DFT results

zinc-blende indium arsenide [#216], uniaxial [001] strain of -2% | PBE+D3(BJ)+SOC | E_strain: 1.506 meV atom⁻¹ | uniaxial normal stress (compression negative): -0.827 GPa
monoclinic Ti3VSi3Ge [#6], fixed ZrTi3Si3Ge cell | DFT-PBEsol | average nearest-neighbour interatomic distance: 2.531 Å | average V-site bond length (7 nearest neighbors): 2.656 Å
trigonal Sn6O [#163] | PBE+D2 (remark: doubtful: it includes the strain energy of another functional's geometry) | formation energy from the elements: -0.3 eV/atom
Zn8S7Te [P3m1], +1.2% uniaxial strain along [11-20] | HSE06@PBE | calculated Eg^dir: 0.939 eV
trigonal ZnCdMg2O4 [#156], applied [1-100]–[0001] shear of +6.75% | MACE-MPA-0 (machine-learned potential) (remark: without LO-TO splitting) | ω_max(Γ): 567 cm-1
cubic Cr4CdCoO8 [#216] | DFT (r2SCAN) (remark: not the ground state) | hole effective mass (harmonic mean over directions): 3.720 m_e | largest local magnetic moment (spin contribution): 2.923 μ_B
trigonal W4S7Se [#156], applied [1-100]–[0001] shear of +5.4% | GFN1-xTB (tight binding) (remark: doubtful: this method may have relaxed the cell to another structure than the given one) | calculated Eg^dir: 1.498 eV
Al5P3As2 [R3m] | GFN1-xTB (tight binding) | G_VRH: 33.65 GPa | Young's modulus E in the Hill approximation: 86.76 GPa | C11: 121.7 GPa | C12: 45.97 GPa | C13: 37.87 GPa | C33: 130.7 GPa
InGa4YN6 [Cm] | revPBE | conduction-band effective mass: 0.15 m_e
W4Se7Te [Pm], -0.8% biaxial strain in the (001) plane | PET-OMat-S+D3(BJ) (machine-learned potential) | E_strain: 1.754 meV atom⁻¹ | mean in-plane stress (negative in compression): -1.715 GPa
V [Im-3m] | MACE-MPA-0 (machine-learned potential) | volume: 13 Å3/atom [expt.: volume = 13.88 Å³/atom (diffraction)]
orthorhombic SnIn3Cu2Au2 [#25], +0.5% isotropic strain within the (001) plane | SevenNet-0 (machine-learned potential) | volume: 20 Å3/atom